Formula	Space group	Case	Theory	Remark	Result	lab value
ordered FrRb3Te1.5Se0.5	Fmm2	-	r2SCAN	-	average high-frequency dielectric constant 3.294; long-wavelength index of refraction (isotropic average) 1.815	-
RhAl3S6	R-3	-	r2SCAN	-	average high-frequency dielectric constant 9.591; long-wavelength index of refraction (isotropic average) 3.097	-
Rb4AuICl2	P2/m	-	SOGGA	-	average high-frequency dielectric constant 2.822; long-wavelength index of refraction (isotropic average) 1.680	-
Zn4SSe2Te	I-4	-	PBEsol	doubtful	average high-frequency dielectric constant 7.599; long-wavelength index of refraction (isotropic average) 2.756	-
yttrium pyrogermanate	P2_1/m	-	r2SCAN	-	average high-frequency dielectric constant 3.368; long-wavelength index of refraction (isotropic average) 1.835	Y2Ge2O7 (P41212): refractive index 1.84
cubic boron arsenide	-	-	r2SCAN	-	average high-frequency dielectric constant 9.318; long-wavelength index of refraction (isotropic average) 3.053; birefringence Δn (n_e − n_o) 0.000	refractive index 3.02 (single crystal, at 778 nm, Brewster angle)
Ba3Mg3SbAs2H3	R3	-	r²SCAN+D3(BJ)	-	average high-frequency dielectric constant 7.386; long-wavelength index of refraction (isotropic average) 2.718; birefringence Δn (n_e − n_o) -0.116	-
Rb2KTcO4	I-4	pressure: 7.5 GPa	HLE16	doubtful	average high-frequency dielectric constant 2.927; long-wavelength index of refraction (isotropic average) 1.711	-
ordered Cs0.25Rb0.75Sr0.5Ca0.5As	Fmm2	-	PBEsol	doubtful	average high-frequency dielectric constant 6.159; long-wavelength index of refraction (isotropic average) 2.482	-
HgYOSe	C2	on the lattice of HgBiOSe	PBEsol	-	average high-frequency dielectric constant 7.811; long-wavelength index of refraction (isotropic average) 2.795	-
LaCN2I	P2_1/m	-	PBEsol	-	average high-frequency dielectric constant 6.139; long-wavelength index of refraction (isotropic average) 2.478	-
ordered Mg0.25Cd0.5Zn0.25Se	Pm	pressure: 0.5 GPa	r²SCAN+D3(BJ)	-	average high-frequency dielectric constant 5.718; long-wavelength index of refraction (isotropic average) 2.391	-
Ba2CN2Cl2	C2/m	-	SG4	-	average high-frequency dielectric constant 3.217; long-wavelength index of refraction (isotropic average) 1.794	-
germanium oxide	C2/m	-	r2SCAN	-	average high-frequency dielectric constant 3.827; long-wavelength index of refraction (isotropic average) 1.956	GeO2 (P42/mnm): electronic permittivity 4.1 (in the basal plane); GeO2 (quartz, P3121): refractive index 1.735
Mg4Bi2AsPO12	Amm2	-	r2SCAN	-	average high-frequency dielectric constant 3.375; long-wavelength index of refraction (isotropic average) 1.837	-
InAl2NP2	Imm2	-	EV93	-	average high-frequency dielectric constant 7.746; long-wavelength index of refraction (isotropic average) 2.783	-